When MgZnO2 (P3m1) (at 1.5 GPa) is calculated with GGA-PBEsol, the volume is 11.7 Å³/atom. We ran GGA-PBEsol on SnBiVTe4 (R3m) and found that its average DOS within approximately ±0.2 eV of the Fermi level is 0.485 states/eV per atom, its spin polarization near EF is 85.89 % and its max. atomic spin moment ms is 2.691 μB. We ran GGA-PBEsol on ordered ZnS0.2Te0.8 (R3m) (+2.4% equibiaxial strain in (0001)) and found that its effective mass of electrons is 0.11 m_0. When Li2TaSbO6 (P4/m) (under an applied pressure of 12 GPa) is calculated with GGA-PBE, the theoretical energy band gap is 2.12 eV. When MoSTe (P-3m1) (+1.5% equibiaxial strain in (0001)) is calculated with PBE+D3(BJ), the E_strained − E_unstrained is 5.606 meV atom⁻¹ and the direction-averaged in-plane stress σip (positive for tension) is 2.969 GPa. When CsInCl4 (P42/nmc) (under an applied pressure of 2 GPa) is calculated with GGA-PBEsol, the effective mass of electrons is 0.51 m_0. We ran GGA-PBE on Au and found that its volume is 17.9 Å³/atom. Experimentally, it has a volume of 16.96 Å³/atom (diffraction). When B2 RbI ((001)-plane biaxial strain: +2%, cell clamped out of plane) is calculated with HSE06@PBE, the theoretical direct gap Eg,dir is 4.538 eV. In the lab, unstrained RbI (rocksalt, Fm-3m) shows a band gap of 6.1 eV. When ScAlO3 (C2/c) is calculated with MACE-MPA-0 (machine-learned potential), the lowest optical phonon frequency at Γ (imaginary shown as negative) is -217.4 cm⁻¹. When HfNiSi2 (Pmn21) ((001)-plane biaxial strain: +2.25%, cell clamped out of plane) is calculated with r²SCAN, the average DOS within approximately ±0.2 eV of the Fermi level is 0.280 states/eV per atom. We ran GGA-PBE on V2NbN3 (P-6m2) and found that its density ρ is 6.923 g cm⁻³, its mean NN distance is 2.113 Å, its lattice parameter a is 2.830 Å, its lattice parameter c is 8.189 Å and its average distance from the V site to its 6 nearest neighbors is 2.097 Å. When BN (Fmm2) (-2% strain applied along the [010] axis) is calculated with LDA, the volume is 8.6 Å³/atom. In the lab, unstrained BN (F-43m) shows a volume of 5.91 Å³/atom (diffraction). We ran MACE-MPA-0 (machine-learned potential) on CoCu5 (P-3m1) and found that its E_f is 0.05 eV/atom. When HfTi3V2N6 (Pmm2) is calculated with rSCAN (remark: doubtful: it includes the strain energy of another functional's geometry), the E_f is -1.72 eV/atom. When theta-TaN (-0.5% equibiaxial strain in (0001)) is calculated with CHGNet 0.3.0 (machine-learned potential), the E_strained − E_unstrained is 0.539 meV atom⁻¹ and the direction-averaged in-plane stress σip (positive for tension) is -1.713 GPa. When PtNi3 (Pmmm) is calculated with LDA, the magnetic moment is 0.54 μB per atom. Experimentally, Ni0.75Pt0.25 (alloy) has a saturation moment per atom of 0.44 μB. We ran PBE+D3(BJ) on In2Cu (I4/mmm) and found that its volume is 20.1 Å³/atom. We ran PBE+D3(BJ) on NbOI2 (C2) and found that its theoretical direct gap Eg,dir is 0.760 eV. We ran GGA-PBE on a sheet of Ti4SSe7 (on the lattice of Sn4SSe7) and found that its CBM depth below vacuum is 5.31 eV. When V3BiSb (R-3m) (+1% equibiaxial strain in (0001)) is calculated with MS2, the theoretical energy band gap is 0.00 eV. We ran PET-OMat-S (machine-learned potential) on Au5Sb (R32) (-1.6% equibiaxial strain in (0001)) and found that its volume is 19.0 Å³/atom. We ran r²SCAN on SrO2 (Fm-3m) (under an applied pressure of 4 GPa) and found that its density ρ is 4.168 g cm⁻³, its mean NN distance is 2.492 Å and its shortest interatomic distance involving Sr is 2.492 Å. Experimentally, SrO2 (tetragonal, I4/mmm) at ambient pressure has a density of 4.78 g/cm³ (298 K). When TaNb2AsO10 (P4mm) is calculated with SevenNet-l3i5 (machine-learned potential), the volume is 18.1 Å³/atom. When rutile-type ZnF2 is calculated with GGA-PBE, the lattice parameter a is 4.803 Å, the lattice parameter c is 3.185 Å, the density ρ is 4.673 g cm⁻³, the mean NN distance is 2.067 Å, the shortest F nearest-neighbour distance is 2.067 Å and the longest F–X distance (X = first-shell neighbor) is 2.074 Å. Experiment gives it a = 4.703, c = 3.133 Å (tetragonal) and a density of 4.9 g/cm³ (tetragonal).